Calculated properties

Calculations on Mg2Lu3In (space group Cmmm) with MS0 yield a DOS near EF (about ±0.2 eV) of 0.684 states/eV per atom.
Calculations on ordered Mg0.5Zn0.5S (space group Pmc21) with PBEsol+D3(BJ) yield a hole effective mass mh* harmonically averaged over directions of 0.550 m₀.
Calculations on FePd2Mn5 (space group I4/mmm) (under 1.5 GPa) with GGA-PBEsol (remark: doubtful) yield an a of 3.632 Å, a length of lattice vector c of 14.24 Å, a crystal density of 9.610 g/cc, an average nearest-neighbor distance ⟨dNN⟩ of 2.469 Å and an average distance from the Mn site to its 12 nearest neighbors of 2.538 Å.
With HSE12, we obtain for LaFe2Zn2C (space group P4/mmm) (with the lattice vectors of LaRu2Zn2C) a theoretical bandgap energy of 0.0 eV.
Calculations on ScSb2 (space group P4/nmm) with r²SCAN yield a V/N of 25 Å³/atom.
Calculations on C14H14N4O4 (space group P-1) (+1.5% biaxial strain in the (100) plane) with DD-PBE0 yield a theoretical smallest valence-to-conduction band gap at the same k-point of 4.938 eV.
With DFT-LDA, we obtain for Ba4SbTe2I (space group I4/mmm) a hole effective mass mh* harmonically averaged over directions of 0.289 m₀.
Calculations on RuSb4 (space group C2221) with HSE12s+SOC yield a theoretical smallest valence-to-conduction band gap at the same k-point of 0.871 eV.
With HISS, we obtain for Mn4NiC2As (space group P-6m2) (+1.6% biaxial strain in the (11-20) plane) a DOS near EF (about ±0.2 eV) of 0.367 states/eV per atom, a spin polarization P close to the Fermi level of -26.84 % and a maximum atom-resolved spin moment of 3.150 μ_B.
Calculations on Ti2MoPt (space group P4/mmm) with MACE-MPA-0 (machine-learned potential) yield a V/N of 16 Å³/atom.
With HSE, we obtain for Cu2ZnGeS4 (space group Ama2) a theoretical smallest valence-to-conduction band gap at the same k-point of 1.682 eV and an optical transition energy (median) of 6.849 eV. In experiments on Cu2ZnGeS4 (Pmn21), the smallest direct gap is 2.38 eV (300 K, electrolyte electroreflectance).
With GGA-PBEsol, we obtain for Ta2WAl (space group P4/mmm) a DOS near EF (about ±0.2 eV) of 0.542 states/eV per atom, a mean magnitude of the group velocity on the Fermi surface of 3.816 10⁵ m/s, a G_VRH of 91.45 GPa, a Hill Young's modulus EH of 239.3 GPa, a c11 of 291.2 GPa and a c12 of 180.8 GPa.
Calculations on Cs2PbCl2At2 (space group I4/mmm) with GGA-PBEsol yield a lowest ω_opt(Γ) (< 0 if imaginary) of 19.27 cm⁻¹, a ⟨ε∞⟩ of 4.194 and an orientationally averaged refractive index in the long-wavelength limit of 2.048.
With DFT-LDA, we obtain for Cd4MgHgSe4Te2 (space group Pmm2) a theoretical bandgap energy of 0.2 eV.
With GGA-PBEsol, we obtain for MoCr2C (space group Cmcm) a V/N of 10 Å³/atom.
Calculations on Ga3N2As (space group I-4m2) with r²SCAN yield a B0 of 133 GPa.
Calculations on AgCd2AlSe4 (space group I-42m) with PET-MAD-S 1.6+D3(BJ) (machine-learned potential) yield a formation energy per atom of -0.7 eV atom⁻¹.
Calculations on CO2 (space group Pbcn) (under 3 GPa) with evGW0@r2SCAN yield a theoretical bandgap energy of 11.0 eV.
With HSE, we obtain for Sr4MgSe5 (space group I4/mmm) (with the lattice vectors of Sr4MgS5) a theoretical smallest valence-to-conduction band gap at the same k-point of 2.595 eV.
With r²SCAN, we obtain for Co5Ni3 (space group Cmmm) an a of 6.923 Å, a b-axis lattice constant of 7.095 Å, a length of lattice vector c of 3.465 Å, a crystal density of 9.185 g/cc and an average nearest-neighbor distance ⟨dNN⟩ of 2.443 Å.
Calculations on ordered In0.5Ga0.5N (space group P-3m1) with OFR2 yield a hole effective mass mh* harmonically averaged over directions of 0.620 m₀.
With HSE, we obtain for BaZnO2 (space group P3121) (uniaxial strain ε = +2% along [0001]) a mean transverse strain ε_trans of -0.629 %.
With MS2, we obtain for Ag2CdGeSSe3 (space group Cm) a theoretical bandgap energy of 0.3 eV.
Calculations on ScBiRu2O6 (space group C2/m) with MACE-MPA-0 (machine-learned potential) yield a formation energy per atom of -1.3 eV atom⁻¹.